First-principles data

Task: estimate the r2SCAN+D3(BJ) result for ZrTe₂ (space group R3̄m) (+1.2% [112̄0] uniaxial strain).
Answer: V/N 32.2 A^3/atom

Task: estimate the SOGGA result for ordered AlP₀.₇₅Sb₀.₂₅ (space group R3m) (+1.2% [0001] uniaxial strain).
Answer: V/N 22.4 A^3/atom

Q: What does r2SCAN+rVV10 give for La₅Ag (space group P4/mmm) ((110) plane strained biaxially by +3%)?
A: The average DOS within approximately ±0.2 eV of the Fermi level is 1.411 states/eV per atom, the E_strain is 6.881 meV per atom and the direction-averaged in-plane stress σip (positive for tension) is 1.022 GPa.

Q: What does DFT-r2SCAN give for BaGeAs₂O₈ (space group C2/m) ((001) plane strained biaxially by -1%)?
A: The static εr is 9.7.

Q: What does SOGGA give for Sr2AuAs (space group Fm-3m)?
A: The ΔEf is -0.88 eV atom⁻¹.

Task: estimate the DFT-PBEsol result for SrPtCu (space group P6̄m2) (remark: without LO-TO splitting).
Answer: highest-frequency Γ mode without LO–TO splitting 221 cm^-1

Q: What does DFT-PBEsol give for YScAg₄ (space group C2/m)?
A: The average DOS within approximately ±0.2 eV of the Fermi level is 0.406 states/eV per atom, the Hill shear modulus is 39.34 GPa, the Young's modulus (Voigt–Reuss–Hill average) is 103.7 GPa, the Poisson's ratio (Hill) is 0.318, the polycrystalline longitudinal sound velocity is 4.264 km s⁻¹ and the transverse elastic wave velocity in the polycrystal is 2.201 km s⁻¹.

Q: What does DFT-HSE06 give for ZnAl₂O₄ (space group Cmcm)?
A: The V/N is 8.6 A^3/atom.
As measured, ZnAl2O4 (Fd-3m) has a volume of 9.46 Å³/atom (diffraction).